First-principles data

## Al4 Sr1 (#139), (100) facet, 6.6 Å slab
DFT-PBEsol results
workfunction: 3.94 eV
expt.: Al4 Sr1 (body-centred tetragonal, I4/mmm): work function = 3.05 eV (film, (001) face, UPS secondary electron cutoff)

## C1 Si7 (#8), (010) facet, 3.6 Å slab
PW91 results
electron affinity: 4.31 eV

## Hf1 O8 Si2 Sn1 (#71)
DFT (LDA) results
electron effective mass: 0.35 m0

## GeSi2N4 (P21/m), (010) surface, 6.0 Å film
PET-OMat-S+D3(BJ) (machine-learned potential) results
surface energy: 2.68 J m-2

## alpha-ZrSi, (010) facet, 5.7 Å slab
DFT-PBE results
mean nearest-neighbor separation: 2.553 Å
slab thickness d between the centres of the outermost atoms: 3.960 Å
min. internuclear distance: 2.422 Å

## Bi1 Sb5 Te6 (#156), germanium-for-antimony substitution (site 5 of 5), x_Ge = 20%
PBE+D3(BJ) results
calculated HOMO-LUMO gap: 0.000 eV

## rock-salt PbTe, (001) facet, 9.7 Å slab
PW91 results
calculated lowest direct bandgap: 0.839 eV
expt.: bulk PbTe (rocksalt, Fm-3m): smallest direct gap = 0.32 eV (300 K, direct)

## Al1 As1 Ga3 P2 Sb1 (#8)
GFN1-xTB (tight binding) results
mean atomic volume: 23.7 A^3/atom